Simulation summary

Calculations on a two-dimensional crystal of Pt$_3$TeS$_4$Se (R3, rhombohedral) (2 layers) with HSE06+D3 yield a calculated direct band gap of 1.189 eV. With PBEsol, we obtain for actinium oxychloride(100) surface (P4/nmm, tetragonal) (8.4 Å film) a calculated direct band gap of 4.190 eV. With HSE06, we obtain for TlSe-type thallium indium ditelluride(101) surface (I4/mcm, tetragonal) (5.4 Å film) a calculated direct band gap of 1.506 eV. With HSE06+D3, we obtain for a two-dimensional crystal of PdSnSe$_4$ (C2/m, monoclinic) (4 layers) a calculated direct band gap of 1.219 eV. Calculations on gallium monoxide (Immm, orthorhombic) with PBEsol yield a calculated direct band gap of 1.790 eV. Calculations on cubic zinc peroxide(001) surface (9.8 Å film) with HSE06 yield a calculated direct band gap of 4.052 eV. Calculations on a (11$\bar{2}$0)-oriented film of RbScS$_2$ (about 10 Å thick) with HSE06 yield a calculated direct band gap of 2.740 eV. With HSE06, we obtain for the (11-20) surface of CsScGeBr6 (P312) (10.5 Å film) a calculated direct band gap of 3.890 eV. With TM, we obtain for PtTeSe4 (P-1) (remark: doubtful: the gap is so narrow that the bands may be crossed or inverted) a calculated direct band gap of 0.371 eV. Calculations on AlSiCN(11$\bar{2}$0) surface (P3m1, trigonal) (9.3 Å film) with HSE06 yield a calculated direct band gap of 3.412 eV. With vdW-DF3-opt2, we obtain for Na$_2$CdSiSe$_4$(100) surface (I$\bar{4}$2m, tetragonal) (11.2 Å film) a calculated direct band gap of 1.946 eV. Measurements on bulk Na3BiO4 (monoclinic, P2/c) find a band gap of 2.61 eV (powder). With LDA, we obtain for Na$_3$BiO$_4$(010) surface (P2/c, monoclinic) (13.4 Å film) a calculated direct band gap of 1.044 eV.